Formula, Symmetry, Case, Functional, Remark, Result, experiment
PtAg2F6, "R-3, #148", -, "the RPA on parting layers (on PBEsol's orbitals, with r²SCAN+D4's spacing and relaxation)", -, exfoliation energy in the random phase approximation 16.1 meV/Å^2, -
C6O3N6, "P21, #4", -, r²SCAN+rVV10, -, hole polaron level depth (ε_pol − E_VBM) 0.40 eV; self-trapping energy E_ST of a hole 0.14 eV, -
VLiO3, "R-3, #148", -, HSE, -, theoretical E_g^dir 4.10 eV, "VLiO3 (C2/c): band gap = 3.1 eV (powder, 295 K, diffuse reflectance)"
Sr4Ta2O9, P-3c1, -, r²SCAN, -, average volume per atom 15.3 Å³ per atom, -
SnAu5, "R32, #155", -, r²SCAN+rVV10, -, average volume per atom 18.1 Å³ per atom, volume = 17.88 Å³/atom (diffraction)
Zn2SnO4, P4122, -, "r²SCAN+rVV10, averaged at 300 K", -, mean hole effective mass m_h* 3.39 m₀, -
Hf6N(2-1-12) surface, "P-31c, #163", -, r²SCAN, -, electron work function 3.96 eV, -
Sn3Cu2Pr2, "Cmcm, #63", face: (0 1 1), "r²SCAN+rVV10, with faces that a learned potential relaxed and DFT didn't", -, "nanoparticle formation energy ΔE_f at a size of 5 nm, using slab models relaxed only with a machine-learned interatomic potential -0.407 eV/atom", -
Ti4LiN4(001) surface, "I4/m, #87", slab: large, r²SCAN, -, adsorption energy E_ads of F at the r2SCAN level -2.409 eV, -
ordered Mg0.8Zn0.2Se, "P21, #4", -, r²SCAN, -, formation energy per atom -1.34 eV/atom, -
NiNdGe, "Pnma, #62", -, r²SCAN, -, bulk modulus B 84 GPa, -
Pt2NiZnO6, "R3, #146", -, r²SCAN, -, shear elastic modulus 62 GPa; elastic modulus 169 GPa, -
Bi4TlAu2(110) surface, "P42/mnm, #136", -, r²SCAN+rVV10, perhaps lowered by a distortion, specific surface energy 0.46 J/m2, -
CaV3O7, Pnma, -, r²SCAN+U, -, shear elastic modulus 39 GPa; elastic modulus 96 GPa, -
SrCaO2, I41/amd, -, r²SCAN, -, shear elastic modulus 68 GPa; elastic modulus 167 GPa, -
AlRu4Sc3, "Pmmm, #47", -, r²SCAN, -, average volume per atom 15.5 Å³ per atom, -